{"formula": "La3Au3Bi2SbH3", "sg": "R3", "xc": "LDA", "heat of formation [eV atom⁻¹]": -0.7}
{"formula": "Pb₅SnTe₆", "sg": "No. 12", "xc": "GFN1-xTB (tight binding)", "lowest ω_opt(Γ) (< 0 if imaginary) [cm-1]": 37.61}
{"formula": "WSnO4", "sg": "Pnna", "case": "+2.25% biaxial strain in the (100) plane, other dimensions held", "xc": "PET-OMAD-S (machine-learned potential)", "strain-induced change in total energy [meV per atom]": 7.385, "average in-plane stress (tensile positive) [GPa]": 3.734}
{"formula": "BaIr2Sb2", "sg": "I4/mmm", "xc": "r²SCAN", "300 K lattice-scattering resistivity in the basal plane [uOhm cm]": 60.94, "c-axis resistivity due to electron-phonon scattering at 300 K [uOhm cm]": 44.23, "electron-phonon interaction constant lambda": 0.681, "average distance an electron travels between collisions at 300 K [nm]": 3.589}
{"formula": "ScAlN2", "sg": "R3m", "xc": "LAK", "remark": "doubtful: it includes the strain energy of another functional's geometry", "heat of formation [eV atom⁻¹]": -1.6}
{"formula": "BaZn₃Ga", "sg": "No. 107", "xc": "GGA-PBEsol", "density of states within about 0.4 eV of the Fermi energy [states/eV per atom]": 0.568, "Hill-averaged shear modulus GH [GPa]": 24.69, "Young's modulus (Voigt–Reuss–Hill average) [GPa]": 64.18, "C11 [GPa]": 104.1, "C12 [GPa]": 12.67, "C13 [GPa]": 43.88}
{"formula": "V2CN", "sg": "P3m1", "xc": "r2SCAN+SOC", "volume [Å³/atom]": 9}
{"formula": "Sn₂GePb₅", "sg": "No. 35", "case": "(001) biaxial strain, ε = +1%", "xc": "MS-PBEl", "density of states within about 0.2 eV of the Fermi energy [states/eV per atom]": 0.224}
{"formula": "Nb3Zn", "sg": "Pm-3m", "xc": "GGA-PBEsol", "heat of formation [eV atom⁻¹]": 0.0}
{"formula": "CuAl₂Se₃Br", "sg": "No. 8", "xc": "r²SCAN", "remark": "without LO-TO splitting", "highest Γ-point phonon frequency [cm-1]": 405}
{"formula": "Mg₅STe₄", "sg": "No. 82", "xc": "PET-MAD-S 1.6 (machine-learned potential)", "remark": "without LO-TO splitting", "highest Γ-point phonon frequency [cm-1]": 314}
{"formula": "SrSnHgO2Cl2", "sg": "Cm", "xc": "MACE-MPA-0 (machine-learned potential)", "remark": "without LO-TO splitting", "highest Γ-point phonon frequency [cm-1]": 515}
{"formula": "Rb2CrF5", "sg": "P4/mmm", "case": "+4.5% biaxial strain in the (001) plane", "xc": "r2SCAN+rVV10", "net magnetization [Bohr magnetons per atom]": 0.0}
{"formula": "Y₂Ir₂Ga", "sg": "No. 71", "xc": "GGA-PBEsol", "density of states within about 0.2 eV of the Fermi energy [states/eV per atom]": 0.569, "Hill-averaged shear modulus GH [GPa]": 43.78, "Young's modulus (Voigt–Reuss–Hill average) [GPa]": 118.6, "Hill-averaged Poisson ratio": 0.355, "longitudinal wave velocity of the polycrystalline aggregate [km s⁻¹]": 4.266, "polycrystalline transverse sound velocity [km s⁻¹]": 2.024}
{"formula": "MgS", "sg": "P42/mnm", "case": "+1% biaxial strain in the (110) plane", "xc": "GGA-PBEsol", "remark": "without LO-TO splitting", "highest Γ-point phonon frequency [cm-1]": 358, "experiment": "unstrained MgS (Fm-3m): highest zone-centre phonon 240 cm⁻¹ (infrared spectroscopy)"}
{"formula": "TiAl₃N₄", "sg": "No. 221", "xc": "GGA-PBEsol", "volume [Å³/atom]": 9}
{"formula": "LiZrIrNi", "sg": "No. 216", "xc": "GGA-PBEsol", "remark": "without LO-TO splitting", "highest Γ-point phonon frequency [cm-1]": 417}
{"formula": "Ag2GeS3", "sg": "Cc", "xc": "HSE", "a-axis lattice constant [angstrom]": 6.805, "b lattice parameter [angstrom]": 12.41, "c lattice constant [angstrom]": 6.655, "mass density [g/cm^3]": 4.715, "average nearest-neighbor distance [angstrom]": 2.311, "lattice angle β of the conventional cell [deg]": 105.4, "experiment": "Ag2GeS3 (orthorhombic, Cmc21): density 4.828 g/cm³ (calculated from lattice parameters, X-ray)"}
{"formula": "Sn₂PtSe₆", "sg": "No. 164", "xc": "HISS", "calculated Eg [eV]": 0.6}
{"formula": "MnCoNiZn", "sg": "No. 216", "xc": "GGA-PBEsol", "θD^el [K]": 457.8}
{"formula": "BAl₂As₃", "sg": "No. 156", "xc": "rSCAN", "calculated Eg [eV]": 0.7}
{"formula": "InAl₂N₃", "sg": "No. 119", "xc": "WC", "calculated minimum direct energy gap [eV]": 1.868}
{"formula": "Ti2Bi5O12", "sg": "C2/m", "xc": "r2SCAN+rVV10", "density of states within about 0.4 eV of the Fermi energy [states/eV per atom]": 0.152}
{"formula": "InGa₃P₄", "sg": "No. 160", "xc": "GFN1-xTB (tight binding)", "remark": "without LO-TO splitting", "highest Γ-point phonon frequency [cm-1]": 365}
{"formula": "silver tetrathiophosphate", "sg": "No. 31", "case": "(100) biaxial strain, ε = +0.5%", "xc": "GW (G0W0 from r2SCAN)", "calculated minimum direct energy gap [eV]": 2.110, "experiment": "unstrained Ag3PS4 (Pmn21): optical gap 2.43 eV (at room temperature, by diffuse reflectance)"}
{"formula": "A15 V₃Ir", "xc": "GGA-PBEsol", "density of states within about 0.4 eV of the Fermi energy [states/eV per atom]": 0.804, "highest Gamma-point phonon wavenumber of the calculated cell [cm-1]": 333.8}
{"formula": "BaCaZn₂Sn₂", "sg": "No. 164", "xc": "PET-OMat-S (machine-learned potential)", "remark": "doubtful: it relaxed to a cell whose proportions differ from the given one's by over 8%", "volume [Å³/atom]": 28}
{"formula": "Al₃As₂Bi", "sg": "No. 44", "xc": "N12", "conduction-band effective mass [m₀]": 0.07}
{"formula": "K₂NbRuO₆", "sg": "No. 225", "xc": "MACE-MPA-0 (machine-learned potential)", "Hill-averaged shear modulus GH [GPa]": 82.08, "Young's modulus (Voigt–Reuss–Hill average) [GPa]": 209.7, "C11 [GPa]": 308.7, "C12 [GPa]": 80.85, "C44 [GPa]": 65.76, "Hill-averaged Poisson ratio": 0.277}
{"formula": "Sc2Co2RuIr", "sg": "C2/m", "xc": "r²SCAN", "mass density [g/cm^3]": 9.140, "average nearest-neighbor distance [angstrom]": 2.590, "a-axis lattice constant [angstrom]": 8.721, "b lattice parameter [angstrom]": 4.847, "c lattice constant [angstrom]": 5.418, "lattice angle β of the conventional cell [deg]": 127.4}
{"formula": "NaSbSe₂", "sg": "No. 166", "xc": "r2SCAN50", "volume [Å³/atom]": 25}
{"formula": "PbHg₂MgTe₂S₂", "sg": "No. 5", "xc": "GGA-PBEsol", "remark": "doubtful", "ε∞ (isotropic average)": 9.432, "zero-frequency electronic refractive index (directional average)": 3.071}